Calculations on As1 In2 P1 in R-3m with MACE-MPA-0 (machine-learned potential) yield an elastic constant C44 of 37.04 GPa, a Poisson's ratio (Hill average) of 0.312, a longitudinal speed of sound in a polycrystal of 4.207 km/s, a transverse speed of sound in a polycrystal of 2.201 km/s and an elastic Debye temperature of 260.7 K. With PW91, we obtain for Cu1 Nb1 in P63/mmc (remark: doubtful) a density of states within about 0.2 eV of the Fermi level of 0.671 states/eV per atom and a mean Fermi velocity of 2.674 10⁵ m/s. Calculations on TaW2 in I4/mmm (on the lattice of TaNi2) with GGA-PBE yield a density of states within about 0.2 eV of the Fermi level of 0.478 states/eV per atom and a mean Fermi velocity of 8.077 10⁵ m/s. Calculations on β-brass (CuZn) with r²SCAN (remark: without LO-TO splitting) yield a highest zone-center phonon frequency of 208 cm⁻¹. Calculations on Ba1 K1 in Pm-3m with PET-OMAD-S (machine-learned potential) yield a highest zone-centre vibration of the computed cell of 91.88 cm⁻¹ and an energy of mixing from K and Ba in the Im-3m structure of 113.3 meV/atom. Calculations on antifluorite dilithium telluride with GW (G0W0 from PBE) yield a computed band gap of 3.61 eV. With Stillinger-Weber (force field), we obtain for cadmium(II) telluride (uniaxially strained by +1.6% along [110]) an energy relative to the unstrained cell of 1.089 meV/atom and a uniaxial stress, positive in tension of 0.627 GPa. Measurements on unstrained ReO3 (Pm-3m) find a density of 7.4 g/cm³. Measurements on unstrained ReO3 (cubic ReO3 type, Pm-3m) find a = 3.75 Å (approximate value). Calculations on cubic ReO3 in Pm-3m (-2% biaxial strain in the (111) plane) with GGA-PBEsol yield a lattice constant a of 3.728 Å, a density of 7.516 g/cm³, a mean distance to the nearest neighbour of 1.864 Å, a shortest distance from Re to its first shell of neighbours of 1.864 Å, a longest distance from Re to its first shell of neighbours of 1.864 Å and a strain normal to the (111) plane of 2.425 %. Calculations on cubic ceric oxide (ε_biax = +0.75% in the (001) plane) with r²SCAN (remark: doubtful) yield a mean electron effective mass of 3.35 electron masses. With GGA-PBEsol, we obtain for As1 Au1 Zn1 in F-43m a lowest optical phonon at the zone centre (negative if imaginary) of 71.60 cm⁻¹. With PET-OMat-S (machine-learned potential), we obtain for Ga2AlPSb2 in I-4m2 a formation energy of -0.18 eV per atom. Calculations on titanium trialuminide in Cmmm with EAM (force field) yield a volume of 17.1 Å³ per atom. In experiments on unstrained ScPt3 (Pm-3m), the volume is 15.50 Å³/atom (diffraction). Calculations on L12 ScPt3 in Pm-3m (uniaxially strained by +1.5% along [001]) with GGA-PBEsol yield a volume of 15.5 Å³ per atom. With MACE-MPA-0 (machine-learned potential), we obtain for MoSi2-type Ti2Pd in I4/mmm (+1.5% biaxial strain in the (001) plane) an energy relative to the unstrained cell of 3.359 meV/atom and a mean in-plane stress, positive in tension of 2.248 GPa. With r2SCAN+D3(BJ), we obtain for rubidium azide in P4/mmm (ε_biax = -1.5% in the (100) plane) a computed band gap of 4.21 eV. Calculations on Al1 Cu2 Ru1 in F-43m with GGA-PBEsol yield a volume of 12.4 Å³ per atom. Calculations on Mo2 Ta1 in I4/mmm with EAM (force field) yield a volume of 16.3 Å³ per atom. Calculations on NbWRhAl in P4mm with r2SCAN+SOC yield a density of states within about 0.2 eV of the Fermi level of 0.721 states/eV per atom and a mean Fermi velocity of 2.959 10⁵ m/s. Calculations on C1 Hf2 P1 in P-3m1 with r²SCAN yield a resistivity times mean free path, ρλ (mean over directions) of 15.39 10⁻¹⁶ Ω m², a resistivity times mean free path, ρλ (in the basal plane) of 14.12 10⁻¹⁶ Ω m², a resistivity times mean free path, ρλ (along c) of 18.77 10⁻¹⁶ Ω m², a Poisson's ratio (Hill average) of 0.296, a longitudinal speed of sound in a polycrystal of 5.214 km/s and a transverse speed of sound in a polycrystal of 2.808 km/s. When PdSb (P63/mmc) is measured, the volume is 20.10 Å³/atom (diffraction). Calculations on NiAs-type palladium monoantimonide with MACE-MPA-0 (machine-learned potential) yield a volume of 21.1 Å³ per atom. With PET-OMAD-S (machine-learned potential), we obtain for In3 Lu1 in Pm-3m a shear modulus (Hill average) of 19.61 GPa, a Young's modulus (Hill average) of 53.28 GPa, an elastic constant C11 of 80.59 GPa, an elastic constant C12 of 53.88 GPa, an elastic constant C44 of 25.37 GPa and a Poisson's ratio (Hill average) of 0.358. Measurements on CsI (Pm-3m) find a Poisson's ratio of 0.255 (CsCl type, 286 K, Hill average from single-crystal constants, ultrasonic pulse), a longitudinal speed of sound of 2.225 km/s (CsCl type, 286 K, Hill average from single-crystal constants, ultrasonic pulse), a transverse speed of sound of 1.276 km/s (CsCl type, 286 K, Hill average of single-crystal elastic constants, ultrasonic pulse) and a Debye temperature of 124 K (single crystal). Calculations on CsCl-type CsI in Pm-3m with GGA-PBEsol yield a Poisson's ratio (Hill average) of 0.244, a longitudinal speed of sound in a polycrystal of 2.226 km/s, a transverse speed of sound in a polycrystal of 1.296 km/s and an elastic Debye temperature of 119.7 K. In the lab, unstrained InP (F-43m) shows a volume of 25.03 Å³/atom (diffraction). Calculations on indium monophosphide (ε_biax = +0.75% in the (111) plane) with Vashishta (force field) yield a volume of 25.5 Å³ per atom. Calculations on Mg2 S1 Se2 Sn1 in I4mm with r²SCAN yield a formation energy of -1.05 eV per atom. Calculations on LiCa in P4/mmm with GGA-PBEsol yield a volume of 30.5 Å³ per atom. Calculations on fergusonite yttrium orthoniobate in C2/c with GGA-PBEsol yield a formation energy of -3.30 eV per atom. With GGA-PBEsol, we obtain for C1 Mo1 V1 in P3m1 (constrained to the TaVC lattice) a resistivity times mean free path, ρλ (mean over directions) of 9.909 10⁻¹⁶ Ω m², a resistivity times mean free path, ρλ (in the basal plane) of 10.95 10⁻¹⁶ Ω m², a resistivity times mean free path, ρλ (along c) of 8.332 10⁻¹⁶ Ω m², a Poisson's ratio (Hill average) of 0.216, a longitudinal speed of sound in a polycrystal of 7.000 km/s and a transverse speed of sound in a polycrystal of 4.214 km/s. Calculations on digold sulfide in Pn-3m with PBE+D4 yield a computed smallest direct gap of 2.028 eV. With GGA-PBEsol, we obtain for B20 PdAl a density of states within about 0.2 eV of the Fermi level of 0.240 states/eV per atom. Calculations on GaB2As2Sb in I-4m2 with GGA-PBEsol yield a lowest optical phonon at the zone centre (negative if imaginary) of 85.47 cm⁻¹, a mean lattice thermal conductivity at 300 K of 56.91 W/(m K), a lattice thermal conductivity across the c axis at 300 K of 66.58 W/(m K) and a mean lattice thermal conductivity at 300 K with a single isotope of each element of 60.24 W/(m K). With r²SCAN, we obtain for GaAlSb2 in P-4m2 (+2.4% biaxial strain in the (001) plane, other dimensions held) a mean distance to the nearest neighbour of 2.709 Å, a shortest distance from Ga to its first shell of neighbours of 2.708 Å and a longest distance from Ga to its first shell of neighbours of 2.708 Å. With PET-OMat-S (machine-learned potential), we obtain for Al2 Ga1 N1 P2 in Cm a volume of 16.9 Å³ per atom.